We ran AM05 on the cobalt tungsten phosphide CoWP [Pnma] (+1% axial strain along [010] at fixed cross-section) and found that its calculated band gap is 0.00 eV.

We ran HSE06@PBE on the calcium magnesium nitride CaMg2N2 [P-3m1] and found that its calculated band gap is 3.27 eV. Measurements on it find a band gap of 3.2 eV (trigonal P-3m1, powder, 300 K, diffuse reflectance).

When TiSiO4 [C2] is calculated with r2SCAN meta-GGA, the calculated band gap is 4.11 eV.

When the calcium aluminum zirconium oxide CaAl2ZrO6 [R32] is calculated with HSE06@PBE, the calculated band gap is 5.70 eV.

When zincblende SiGe (+3.38% [110]/[001] shear strain) is calculated with HSE06@PBE, the calculated band gap is 0.88 eV. In experiments on Si0.5Ge0.5 (alloy, amorphous), the optical gap is 1.45 eV (film, hydrogenated a-Si,Ge:H, about 50 at.% Ge, glow discharge, Tauc plot).

We ran AM05 on LaHfCoAu [Amm2] and found that its calculated band gap is 0.00 eV.

We ran LDA+SOC on gray As [R-3m] and found that its calculated band gap is 0.00 eV. In experiments on As (grey amorphous), the band gap is 1.2 eV (300 K).

We ran HSE06 hybrid DFT on 1T-SnSe2 [P-3m1] (-2.25% uniaxial strain along [0001], other dimensions held) and found that its calculated band gap is 0.72 eV. Measurements on unstrained SnSe2 (P-3m1) find a band gap of 1.21 eV (300 K, piezoreflectance).

When the scandium gallium aluminum nitride Sc3GaAlN5 [I4mm] (ε_biax = +1.5% in the (001) plane) is calculated with PBE0, the calculated band gap is 2.15 eV.

When BaPbTi2O6 [P4mm] is calculated with DFT-LDA, the calculated band gap is 1.73 eV.

When wurtzite InP [P6_3mc] is calculated with r2SCAN+rVV10, the calculated band gap is 1.13 eV. In experiments on InP (P63mc), the band gap is 1.42 eV (nanostructure, 300 K, photoluminescence).

When a two-dimensional (2D) nanosheet of lead oxide PbO (uniaxial strain εyy = +3%, y in-plane and ⊥ shortest lattice vector) is calculated with HSE06@PBE, the calculated band gap is 3.56 eV.